{"compound": "tetragonal CoAg2Al2", "space_group": "I4mm, tetragonal", "system": "gallium-on-aluminum substitution (12-fold site), 1 of 10 replaced", "method": "DFT-r2SCAN", "mean density of states in a window of roughly ±0.4 eV centred on EF [states/eV per atom]": 0.376, "spin polarization around the Fermi energy [%]": -20.49, "total spin moment ms of the cell [μ_B]": 5.613, "max. atomic spin moment ms [μ_B]": 1.252}
{"compound": "Y2FeZnC", "space_group": "P4/mmm", "method": "DFT-r2SCAN", "lattice constant a [angstrom]": 4.957, "unit-cell edge length c [angstrom]": 3.634}
{"compound": "rutile tin dioxide", "system": "palladium-on-tin substitution, 1 of 8 replaced", "method": "evGW0@r2SCAN", "calculated max. energy gap near EF [eV]": 3.263, "calculated electronic gap between occupied and empty levels [eV]": 3.263, "experiment": "undoped SnO2 (P42/mnm): band gap = 3.6 eV (300 K, optical)"}
{"compound": "orthorhombic nickel monoboride", "space_group": "Cmcm, orthorhombic", "system": "(001) face, 8.9 Å thick layer", "method": "DFT-PBEsol", "WF [eV]": 5.27}
{"compound": "cristobalite-type germanium dioxide", "space_group": "P41212, tetragonal", "system": "(001) face, 7.2 Å thick layer", "method": "DFT-r2SCAN", "calculated smallest valence-to-conduction band gap at the same k-point [eV]": 2.748, "experiment": "bulk GeO2 (rutile, P42/mnm): band gap = 4.68 eV"}
{"compound": "WMn4Ru", "space_group": "F-43m", "system": "Hf substituting for W, 1 in 4", "method": "MS1", "remark": "doubtful: the average over energy may be far from the value at the Fermi level itself, and can even change the other way", "mean density of states in a window of roughly ±0.4 eV centred on EF [states/eV per atom]": 1.003}
{"compound": "Rb2PdF3Cl", "space_group": "Amm2", "system": "(110) surface, 5.3 Å film", "method": "DFT-HSE06", "average nearest-neighbor distance [angstrom]": 2.209, "slab thickness between the outermost nuclei [angstrom]": 4.912, "smallest interatomic separation [angstrom]": 1.957}
{"compound": "RbNa2AuO2", "space_group": "Pnnm", "system": "(100) surface, 11.2 Å film", "method": "r2SCAN+SOC", "remark": "doubtful: it includes the strain energy of another functional's geometry", "surface energy [J m-2]": 0.62}
{"compound": "cubic Li8S3O", "space_group": "Pm-3m, cubic", "method": "DFT-PBEsol", "static dielectric constant": 10.2}
{"compound": "tetragonal VPdAu", "space_group": "I4mm, tetragonal", "system": "(110) face, 13.6 Å thick layer", "method": "DFT-HSE06", "WF [eV]": 4.21}
{"compound": "orthorhombic iron distannide", "space_group": "Fmmm, orthorhombic", "system": "lead-on-iron substitution, 1 of 12 replaced", "method": "DFT-PBEsol", "remark": "doubtful", "mean density of states in a window of roughly ±0.4 eV centred on EF [states/eV per atom]": 0.611, "spin polarization around the Fermi energy [%]": -0.90, "total spin moment ms of the cell [μ_B]": 0.594, "max. atomic spin moment ms [μ_B]": 1.930}
{"compound": "β-magnesium molybdate", "system": "titanium-on-magnesium substitution (site 2 of 2), 1 of 4 replaced", "method": "DFT-PBEsol", "total spin moment ms of the cell [μ_B]": 2, "max. atomic spin moment ms [μ_B]": 0.761}